Calculated properties

compound & space group & method & result & measured \\
\hline
Nb5Ge3 & I4/mcm & SCAN & energy of formation -0.59 eV per atom & - \\
long-period superstructure ε-Cu3Sn & - & LAK & lattice constant a 5.607 Å; lattice constant b 48.832 Å; lattice constant c 4.379 Å & a = 5.521, b = 47.781, c = 4.334 Å (293 K, diffraction, on the paper's own axes) \\
cubic BaZrO3 & Pm-3m & BLYP & isotropic shear modulus 87.7 GPa; isotropic Young's modulus 218 GPa; isotropic Poisson's ratio 0.243; elastic constant C11 269 GPa; elastic constant C12 77.4 GPa; elastic constant C13 77.4 GPa & shear modulus = 103 GPa, Young's modulus = 243 GPa, Poisson's ratio = 0.237 (polycrystal, 96% dense, 298 K) \\
EuBiW2O9 & Pnma & RPBE & net moment 0.46 μB per atom & - \\
Li3NiCoMnO6 & C2 & optB88-vdW & lattice constant a 4.983 Å; lattice constant b 8.628 Å; lattice constant c 5.006 Å; cell angle β 109.49 degrees & - \\
pyrite-type NiS2 & Pa-3 & DFT (PBEsol) & elastic constant C33 172 GPa; elastic constant C44 58.9 GPa; elastic constant C66 58.9 GPa & - \\
zirconium dodecaboride & Fm-3m & HSE06+D3 & lattice constant a 7.310 Å & a = 7.388 Å (D2_f (UB12 type)) \\
Ti2AlC MAX phase & P63/mmc & optB86b-vdW & bulk modulus 142 GPa & bulk modulus = 144 GPa (MAX phase) \\
LaCuOS & P4/nmm & PBE0 & computed band gap 3.70 eV & band gap = 3.14 eV (tetragonal, direct) \\
IrO2 & P42/mnm & HSEsol & lattice constant a 4.453 Å; lattice constant c 3.125 Å & a = 4.49, c = 3.14 Å (rutile) \\
GdPdBi & F-43m & B3LYP & computed least direct gap 0.38 eV & band gap = 0.08 eV (polycrystal, Arrhenius slope of high-temperature resistivity) \\
D022 VPt3 & - & HSE06+D3 & energy of formation -0.57 eV per atom & formation enthalpy = -110 kJ/mol (direct synthesis calorimetry at 1473 K) \\